Cu3In2ScO6 (space group C2/m), on the lattice of Cu3In2AlO6 | HSE06 hybrid DFT | calculated smallest direct gap: 2.698 eV
Al₂GaN₃ (space group I4/mmm), (001) biaxial strain, ε = -0.8% | HSE06 hybrid DFT | calculated smallest direct gap: 5.144 eV [measured: Al2GaN3 (alloy, P63mc): band gap = 4.87 eV (film, optical transmittance and reflectance)]
Cs₄Li₄SeTe₃ (space group I4mm) | r2SCAN+D3(BJ) | calculated smallest direct gap: 2.736 eV
Ba₂CaSe₄Sr (space group P2/m) | r2SCAN meta-GGA | calculated smallest direct gap: 2.373 eV
ClHfS₂Tl (space group P2₁/m), uniaxial [010] strain of -1.5% | GW (G0W0 from HSE06) | calculated smallest direct gap: 2.697 eV
S₃SeZn₄ (space group P4̄m2) | DD-r2SCANH+SOC | calculated smallest direct gap: 3.456 eV
SrPbF6 (space group R-3) | GW (G0W0 from HSE06) | calculated smallest direct gap: 6.728 eV
CsILi₂Te (space group I4mm) | LDA (VWN) | calculated smallest direct gap: 2.762 eV
GeMgTe₂ (space group R3̄m) | revPBE0 | calculated smallest direct gap: 2.390 eV
InPSr (space group P3m1) | DFT (PBEsol) | calculated smallest direct gap: 0.677 eV
HgCN₂ (mercury(II) cyanamide) (space group P2₁/c), (010) biaxial strain, ε = +3% | CAM-B3LYP | calculated smallest direct gap: 6.690 eV
InSe (indium monoselenide) (space group Pnnm) | HSE06 hybrid DFT | calculated smallest direct gap: 2.009 eV [measured: InSe (rhombohedral, R3m): smallest direct gap = 1.35 eV]